VSSe (P3m1) by PBE+D3(BJ) -> Fermi-surface average of v_F 3.116 10⁵ m/s, spin polarisation in the vicinity of the Fermi level 9.99 %, polycrystalline shear modulus in the Voigt-Reuss-Hill approximation 38.87 GPa, polycrystalline Young's modulus (Hill) 89.43 GPa, elastic stiffness c11 150.7 GPa, elastic stiffness c12 12.37 GPa
BaSi (Cmcm), +3% biaxial strain in (001), no Poisson relaxation by DFT (PBEsol) (remark: doubtful) -> Fermi-surface average of v_F 3.052 10⁵ m/s
TiN (P6_3/mmc) by RPBE (remark: doubtful) -> Fermi-surface average of v_F 3.473 10⁵ m/s
Ag2PtZn (P4/mmm) by DFT (PBE) (remark: doubtful) -> Fermi-surface average of v_F 8.057 10⁵ m/s
InGaSe2 (P4/mmm) by RPBE (remark: doubtful) -> Fermi-surface average of v_F 7.546 10⁵ m/s
δ-TiCu (P4/mmm), +3.6% uniaxial strain along [100] by r2SCAN meta-GGA -> Fermi-surface average of v_F 4.362 10⁵ m/s, E_strain -3.238 meV per atom, uniaxial stress σ (positive in tension) -0.294 GPa
ordered Cs0.25K0.75 (Fm-3m) by PBE+D4 (remark: doubtful) -> Fermi-surface average of v_F 5.201 10⁵ m/s
CuIr (P-6m2) by DFT (PBEsol) -> Fermi-surface average of v_F 3.037 10⁵ m/s, polycrystalline shear modulus in the Voigt-Reuss-Hill approximation 97.05 GPa, polycrystalline Young's modulus (Hill) 259.6 GPa, elastic stiffness c11 474.9 GPa, elastic stiffness c12 223.1 GPa, elastic stiffness c13 157.7 GPa
NiCu (Cmmm) by DFT (PBE) -> Fermi-surface average of v_F 3.393 10⁵ m/s
TiTaAl2 (P4/mmm) by SCAN (remark: doubtful) -> Fermi-surface average of v_F 4.146 10⁵ m/s
SiPb (Pm-3m) by PW91 (remark: doubtful) -> Fermi-surface average of v_F 11.89 10⁵ m/s, energy per atom referenced to the I-4m2 structure 37.87 meV per atom
ordered TiSi0.5Ge0.5 (P-6m2) by rSCAN -> Fermi-surface average of v_F 3.971 10⁵ m/s
WMn2Sn (Fm-3m) by DFT (PBEsol) -> Fermi-surface average of v_F 2.803 10⁵ m/s
B2 CoAl (Pm-3m), at 10 GPa by DFT (PBE) (remark: doubtful) -> Fermi-surface average of v_F 3.108 10⁵ m/s
B2 TiRh by LAK (remark: doubtful) -> Fermi-surface average of v_F 3.204 10⁵ m/s
ScTaFe2 (Fm-3m), on the lattice of TiTaFe2 by DFT (PBE) -> Fermi-surface average of v_F 2.764 10⁵ m/s, largest local magnetic moment (spin contribution) 0.000 μB
TaNbAsP (Imm2), +3% biaxial strain in (010), no Poisson relaxation by DFT (PBEsol) -> Fermi-surface average of v_F 3.207 10⁵ m/s, E_strain 35.38 meV per atom, mean in-plane stress σ_∥ (positive = tensile) 11.04 GPa
LiHg (R-3m) by DFT (PBE) (remark: doubtful) -> Fermi-surface average of v_F 10.87 10⁵ m/s
MoAl (Cmmm), uniaxial [100] strain of +3% by DFT (PBEsol) (remark: doubtful) -> Fermi-surface average of v_F 6.059 10⁵ m/s, E_strain 7.780 meV per atom
VMn (Pm-3m) by DFT (PBE) -> Fermi-surface average of v_F 4.966 10⁵ m/s
MnCoAlSi (F-43m), +1.5% [111] uniaxial strain, lateral dimensions fixed by r2SCAN meta-GGA -> Fermi-surface average of v_F 3.443 10⁵ m/s
MnTe (P6_3/mmc), at 3 GPa by DFT (PBEsol) -> Fermi-surface average of v_F 2.970 10⁵ m/s, largest local magnetic moment (spin contribution) 3.448 μB [measured: MnTe (P63/mmc) at ambient pressure: ordered moment = 4.62 μB (single crystal, for Mn, 2 K, single-crystal neutron diffraction)]
hexagonal close-packed Pt by DFT-LDA -> Fermi-surface average of v_F 3.756 10⁵ m/s, E − E_fcc 65.75 meV per atom
IrCu2 (P-3m1), biaxially strained by -1.5% in the (0001) plane by SCAN (remark: doubtful) -> Fermi-surface average of v_F 4.748 10⁵ m/s
Ta3Ge (Pm-3m) by DFT (PBE) (remark: doubtful) -> Fermi-surface average of v_F 3.349 10⁵ m/s
SnAl2 (I4/mmm), on the lattice of GaAl2 by DFT (PBE) (remark: doubtful) -> Fermi-surface average of v_F 12.58 10⁵ m/s
PbSnNCl (R3m) by PBE+D3(BJ) (remark: doubtful) -> Fermi-surface average of v_F 4.713 10⁵ m/s
GaSi2 (P-3m1), on the lattice of GaAl2 by DFT (PBEsol) (remark: doubtful) -> Fermi-surface average of v_F 11.78 10⁵ m/s
NiAg (R-3m), uniaxial [0001] strain of +0.5% by MS2 -> Fermi-surface average of v_F 3.212 10⁵ m/s
VTiSi2 (Cmmm), uniaxial [001] strain of +1.5% by r2SCAN meta-GGA (remark: doubtful) -> Fermi-surface average of v_F 3.549 10⁵ m/s
HfMoN2 (P-3m1) by r2SCAN+rVV10 -> Fermi-surface average of v_F 4.124 10⁵ m/s
ThZn2 (P6/mmm), sheared by +1.2% between the [1-100] and [11-20] axes by LAK (remark: doubtful) -> Fermi-surface average of v_F 3.523 10⁵ m/s